{"compound": "Zr4Pt4SnGeSi2", "space_group": "Pm, no. 6", "system": "under uniaxial strain of +1.2% in the [001] direction", "method": "PET-OMAD-S (machine-learned potential)", "volume per atom [A^3/atom]": 19.5}
{"compound": "HfSb", "space_group": "R3m, no. 160", "method": "DFT-r2SCAN", "volume per atom [A^3/atom]": 24.2}
{"compound": "CrWN2", "space_group": "Pmm2", "method": "DFT-r2SCAN", "volume per atom [A^3/atom]": 9.2}
{"compound": "In2AlN2As", "space_group": "P3m1", "system": "-1% biaxial strain in the (0001) plane", "method": "PET-OMat-S (machine-learned potential)", "volume per atom [A^3/atom]": 17.8}
{"compound": "HfTiNi2Cu2In2", "space_group": "P-4m2", "system": "P-4m2 order with 67% unlike pairs", "method": "DFT-r2SCAN", "volume per atom [A^3/atom]": 15.4}
{"compound": "Ta3W3Ti2", "space_group": "Immm, no. 71", "system": "P = 4 GPa", "method": "DFT-PBEsol", "volume per atom [A^3/atom]": 16.2}
{"compound": "graphite (C)", "space_group": "P63/mmc, no. 194", "system": "under uniaxial strain of +1.5% in the [1-100] direction", "measured": "unstrained C (P63/mmc): volume = 8.82 Å³/atom (diffraction)", "method": "rVV10", "volume per atom [A^3/atom]": 9.0}
{"compound": "HfTiMo2N2", "space_group": "Pm", "method": "DFT-PBEsol", "volume per atom [A^3/atom]": 12.5}
{"compound": "VSn4Te10", "space_group": "P-3m1, no. 164", "method": "r²SCAN+D3(BJ)", "remark": "doubtful: it relaxed to a cell whose proportions differ from the given one's by over 8%", "volume per atom [A^3/atom]": 31.1}
{"compound": "TaWCoAl6", "space_group": "P2, no. 3", "method": "PET-OMat-S (machine-learned potential)", "volume per atom [A^3/atom]": 15.2}
{"compound": "TiNi7", "space_group": "P-6m2, no. 187", "method": "PET-OMat-S (machine-learned potential)", "volume per atom [A^3/atom]": 11.2}
{"compound": "MnCoP2", "space_group": "P4/mmm, no. 123", "system": "P = 6 GPa", "method": "MACE-MPA-0 (machine-learned potential)", "volume per atom [A^3/atom]": 9.8}
{"compound": "Li2NbVS4", "space_group": "P-6m2, no. 187", "method": "PET-OMat-S (machine-learned potential)", "volume per atom [A^3/atom]": 15.2}
{"compound": "Ca5Ga2P4", "space_group": "Cmce, no. 64", "system": "P = 2 GPa", "method": "PET-OMat-S (machine-learned potential)", "volume per atom [A^3/atom]": 26.0}
{"compound": "ZnO", "space_group": "R3m", "measured": "ZnO (P63mc): volume = 11.90 Å³/atom (293 K, diffraction)", "method": "DFT-r2SCAN", "volume per atom [A^3/atom]": 11.9}
{"compound": "NOClF4", "space_group": "I4cm, no. 108", "system": "P = 1 GPa", "method": "r²SCAN+D3(BJ)", "volume per atom [A^3/atom]": 13.2}
{"compound": "Ag2CdGeS3Te", "space_group": "Cm, no. 8", "method": "DFT-r2SCAN", "volume per atom [A^3/atom]": 24.9}
{"compound": "BeHgZn3Se5", "space_group": "C2, no. 5", "system": "Imm2 chemical order, 20% hetero-pairs", "method": "DFT-r2SCAN", "volume per atom [A^3/atom]": 22.8}
{"compound": "ZrHfSe2Te2", "space_group": "P2/m, no. 10", "system": "under uniaxial strain of +3% in the [100] direction", "method": "r²SCAN+rVV10+SOC", "volume per atom [A^3/atom]": 29.1}
{"compound": "Li3CuCl4", "space_group": "R3m, no. 160", "method": "WC", "volume per atom [A^3/atom]": 20.0}
{"compound": "Hf2FeSi", "space_group": "Pmmn, no. 59", "method": "DFT-PBEsol", "volume per atom [A^3/atom]": 16.2}
{"compound": "Sr2Bi2O2Se3", "space_group": "C2/m, no. 12", "system": "+3% biaxial strain parallel to (001)", "measured": "unstrained Sr2Bi2O2Se3 (P21/c): volume = 24.33 Å³/atom (295 K, diffraction)", "method": "DFT-HSE06", "volume per atom [A^3/atom]": 25.9}
{"compound": "Pb2RuTaO6", "space_group": "P4/mmm, no. 123", "system": "P = 15 GPa", "method": "TM", "volume per atom [A^3/atom]": 12.2}
{"compound": "Sc5TiRu8In2", "space_group": "P2/m", "method": "DFT-PBEsol", "volume per atom [A^3/atom]": 15.7}
{"compound": "FeCoMn", "space_group": "Pnma, no. 62", "method": "DFT-PBEsol", "volume per atom [A^3/atom]": 9.9}
{"compound": "A-type Pu2O3", "measured": "volume = 15.21 Å³/atom (diffraction)", "method": "DFT-HSE06", "remark": "doubtful: it relaxed to a cell whose proportions differ from the given one's by over 8%", "volume per atom [A^3/atom]": 14.4}
{"compound": "hanawaltite (Hg7O3Cl2)", "system": "-1% biaxial strain parallel to (001)", "measured": "unstrained Hg7O3Cl2 (Pbcm): volume = 22.09 Å³/atom (diffraction)", "method": "DFT (LDA)", "remark": "doubtful: it relaxed to a cell whose proportions differ from the given one's by over 8%", "volume per atom [A^3/atom]": 21.0}
{"compound": "Hg2PbS3", "space_group": "P-3m1, no. 164", "method": "DFT-PBEsol", "volume per atom [A^3/atom]": 21.9}
{"compound": "Ag5Al4", "space_group": "P-1, no. 2", "system": "under uniaxial strain of -0.75% in the [001] direction", "method": "SevenNet-0 (machine-learned potential)", "volume per atom [A^3/atom]": 17.0}
{"compound": "BaPbRhGe2", "space_group": "I4mm, no. 107", "method": "vdW-DF2", "volume per atom [A^3/atom]": 27.2}
{"compound": "CoIrNiAl", "space_group": "Pmmm, no. 47", "method": "PET-OMat-S (machine-learned potential)", "volume per atom [A^3/atom]": 12.4}
{"compound": "Hf3Zr2VN6", "space_group": "P3m1, no. 156", "system": "-1% biaxial strain parallel to (0001)", "method": "MACE-MPA-0 (machine-learned potential)", "volume per atom [A^3/atom]": 11.2}